r2SCAN, at 300 K with vibrations gives La6Pd13Cd4 [Im-3m] a volume at 300 K with vibrations by r2SCAN of 21.33 Å³ per atom. When NbH2 (Fm-3m) is measured, the volume is 7.92 Å³/atom (diffraction). r2SCAN, at 300 K with vibrations predicts that fluorite-type niobium dihydride has a volume at 300 K with vibrations by r2SCAN of 8.04 Å³ per atom. In experiments on SrHgO2 (P3221), the volume is 20.14 Å³/atom (diffraction). r2SCAN, at 300 K with vibrations gives SrHgO2 [No. 166] a volume at 300 K with vibrations by r2SCAN of 20.42 Å³ per atom. r2SCAN, at 300 K with vibrations gives lithium zinc antimonide [No. 216] a volume at 300 K with vibrations by r2SCAN of 21.68 Å³ per atom. When TiPt3 (Pm-3m) is measured, the volume is 14.80 Å³/atom (diffraction). r2SCAN, at 300 K with vibrations gives L12 TiPt3 a volume at 300 K with vibrations by r2SCAN of 15.21 Å³ per atom. Measurements on BaZr(BO3)2 (R3c) find a volume of 13.07 Å³/atom (diffraction). r2SCAN, at 300 K with vibrations predicts that BaZr(BO3)2 [R-3] has a volume at 300 K with vibrations by r2SCAN of 13.26 Å³ per atom. Experiment gives BP (F-43m) a volume of 11.77 Å³/atom (diffraction). r2SCAN, at 300 K with vibrations gives wurtzite boron phosphide a volume at 300 K with vibrations by r2SCAN of 11.79 Å³ per atom. In the lab, NdTaO4 (C2/c) shows a volume of 13.06 Å³/atom (diffraction). r2SCAN, at 300 K with vibrations gives NdTaO4 [C2/c] a volume at 300 K with vibrations by r2SCAN of 13.43 Å³ per atom. Experiment gives NiP3 (Im-3) a volume of 14.92 Å³/atom (diffraction). r2SCAN, at 300 K with vibrations gives skutterudite-type nickel triphosphide a volume at 300 K with vibrations by r2SCAN of 14.95 Å³ per atom. r2SCAN, at 300 K with vibrations predicts that Al3B4N [No. 8] has a volume at 300 K with vibrations by r2SCAN of 9.70 Å³ per atom. r2SCAN, at 300 K with vibrations predicts that strontium disulfide [No. 140] has a volume at 300 K with vibrations by r2SCAN of 24.39 Å³ per atom. Experimentally, Na3Y(BO3)2 (P21/c) has a volume of 12.17 Å³/atom (diffraction). r2SCAN, at 300 K with vibrations predicts that Na3Y(BO3)2 [No. 19] has a volume at 300 K with vibrations by r2SCAN of 12.42 Å³ per atom. r2SCAN+rVV10, at 300 K with vibrations gives La2ThBe3Si3 [No. 193] a volume at 300 K with vibrations by r2SCAN of 20.06 Å³ per atom. When BaBiO2I (Cmcm) is measured, the volume is 24.69 Å³/atom (diffraction). r2SCAN, at 300 K with vibrations predicts that BaBiO2I [Cmcm] has a volume at 300 K with vibrations by r2SCAN of 26.03 Å³ per atom. Measurements on Ti2O3 (R-3c) find a volume of 10.44 Å³/atom (diffraction). r2SCAN+rVV10, at 300 K with vibrations gives corundum-type titanium(III) oxide a volume at 300 K with vibrations by r2SCAN of 10.34 Å³ per atom. r2SCAN, at 300 K with vibrations predicts that DyPt2Ga2 [No. 129] has a volume at 300 K with vibrations by r2SCAN of 18.35 Å³ per atom.